Computed values

With MACE-MPA-0 (machine-learned potential), we obtain for trigonal Sr5Ta4O15 (No. 164) a volume of 13.8 Å³ per atom. Calculations on hexagonal lead sulfide (No. 194) with LDA yield a volume of 25.8 Å³ per atom. Experimentally, PbS (Fm-3m) has a volume of 26.15 Å³/atom (diffraction). With PBEsol, we obtain for tetragonal BaCu2InS4 (No. 121) a volume of 21.4 Å³ per atom. Calculations on tetragonal La4Au6CuAgAl8 (No. 121) with GAM yield a volume of 20.9 Å³ per atom. Calculations on CdHgS2 (Cmmm) with PBEsol yield a volume of 26.5 Å³ per atom. Calculations on cubic Sc3Sn (No. 221) with PET-OMAD-S (machine-learned potential) yield a volume of 21.8 Å³ per atom. Calculations on orthorhombic FeCo5Ni12 (No. 65) with PBEsol yield a volume of 10.4 Å³ per atom. With SG4, we obtain for orthorhombic Ti5Re3 (No. 25) a volume of 15.3 Å³ per atom. Calculations on rhombohedral silicon monotelluride (No. 166) with rev-vdW-DF2 yield a volume of 26.3 Å³ per atom. Calculations on hexagonal Au2Sb (No. 194) with r2SCAN yield a volume of 21.9 Å³ per atom. With HSE06, we obtain for orthorhombic Ir4Mg3Si (No. 69) a volume of 13.9 Å³ per atom. With EAM (force field), we obtain for tetragonal MgZr (No. 129) a volume of 22.2 Å³ per atom. Calculations on monoclinic Ca3Ir2Ge4 (No. 12) with SevenNet-l3i5 (machine-learned potential) yield a volume of 21.1 Å³ per atom. With r2SCAN, we obtain for orthorhombic ordered Sc2CS0.5Te0.25Se0.25 (No. 44) a volume of 16.3 Å³ per atom. With HSE06, we obtain for monoclinic Au2MgSiS3Se (No. 8) a volume of 22.5 Å³ per atom. Calculations on monoclinic Sr6SSe3Te2 (No. 12) with HSE06 yield a volume of 32.5 Å³ per atom. Calculations on rhombohedral Hf2WGa3 (No. 166) with HISS yield a volume of 17.0 Å³ per atom. With HSE06, we obtain for BaZnOS (Pca21) a volume of 21.5 Å³ per atom. Experimentally, BaZnOS (Cmcm) has a volume of 19.47 Å³/atom (240 K, diffraction). Calculations on lonsdaleite (C) (P63/mmc) with r2SCAN yield a volume of 5.7 Å³ per atom. Measurements on it find a volume of 5.66 Å³/atom (diffraction). Calculations on Co3PtCu3 (R3m) with MACE-MPA-0 (machine-learned potential) yield a volume of 12.3 Å³ per atom. Calculations on rhombohedral Ca4Ag2AuBi (No. 166) with vdW-DF-cx yield a volume of 25.2 Å³ per atom. With r2SCAN, we obtain for orthorhombic Nb12Ta3Mo (No. 38) a volume of 17.8 Å³ per atom. Calculations on double perovskite CaHe2ZrF6 with PET-MAD-S 1.6+D3(BJ) (machine-learned potential) yield a volume of 15.7 Å³ per atom. Calculations on monoclinic ordered Ta0.5Nb0.5MoAs4 (No. 6) with PBEsol yield a volume of 17.1 Å³ per atom.